{"formula": "In4AsN3", "sg": "P-43m", "xc": "PBEsol", "density [g/cm³]": 6.568, "mean distance to the nearest neighbour [Å]": 2.251, "lattice constant a [Å]": 5.262, "mean distance from As to its 4 nearest neighbours [Å]": 2.488, "mean distance from N to its 4 nearest neighbours [Å]": 2.217}
{"formula": "O3-NaRhO2", "xc": "PBEsol", "density [g/cm³]": 6.089, "mean distance to the nearest neighbour [Å]": 2.141, "lattice constant a [Å]": 3.126, "lattice constant c [Å]": 15.27, "mean distance from the Rh site to its 6 nearest neighbours [Å]": 2.063, "observed": "a = 3.097, c = 15.527 Å (diffraction)"}
{"formula": "zinc blende boron nitride", "case": "-4.5% biaxial strain in the (001) plane", "xc": "PBEsol", "density [g/cm³]": 3.774, "mean distance to the nearest neighbour [Å]": 1.526, "shortest distance from B to its first shell of neighbours [Å]": 1.526, "longest distance from B to its first shell of neighbours [Å]": 1.526, "strain normal to the (001) plane [%]": 2.029, "observed": "unstrained BN (cubic, zincblende, F-43m): density = 3.48 g/cm³ (theoretical density)"}
{"formula": "magnesium germanium nitride", "sg": "R-3m", "xc": "PBEsol", "density [g/cm³]": 5.480, "mean distance to the nearest neighbour [Å]": 2.079, "lattice constant a [Å]": 2.965, "lattice constant c [Å]": 14.92, "mean distance from the Mg site to its 6 nearest neighbours [Å]": 2.197, "observed": "MgGeN2 (Pna21): density = 4.41 g/cm³ (X-ray density, X-ray powder diffraction)"}